First-principles data

Compound  Space group  Case  Method  Remark  Volume [Å³ per atom]  observed
CaTiMoO₆  #149  -  PET-MAD-S 1.6 (machine-learned potential)  -  12.6  -
WMoSe3Te  P3m1  -  PET-MAD-S 1.6+D3(BJ) (machine-learned potential)  -  21.8  -
Pt₄GePb  #187  -  DFT (PBEsol)  -  16.6  -
SnGeSi2O8  Pmmm  +1% uniaxial strain along [010]  AM05  -  9.4  -
PdNi₃Si₄  #6  +1.5% biaxial strain in the (001) plane  GFN1-xTB (tight binding)  doubtful: it relaxed to a cell whose proportions differ from the given one's by over 8%  14.5  -
ReMoO₆  #123  +1% uniaxial strain along [100]  DFT (PBEsol)  -  13.5  -
InGa₂PAs₂  #119  -  PET-MAD-S 1.6 (machine-learned potential)  -  23.7  -
GaC  #194  -  BLYP  -  13.7  -
ordered Sn₀.₂₅Si₀.₇₅O₂  #42  -  rigid-ion Morse (force field)  -  20.4  -
KLaZr₂O₆  #123  at 5 GPa  PET-OMAD-S (machine-learned potential)  -  13.7  -
Ga₆N₅P  #8  +4.5% uniaxial strain along [010]  r2SCAN meta-GGA  -  13.0  -
Ba₂CaB₂O₆  #12  -3% biaxial strain in the (001) plane  DFT (PBEsol)  -  13.3  unstrained Ba2CaB2O6 (C2/m): volume 13.76 Å³/atom (diffraction)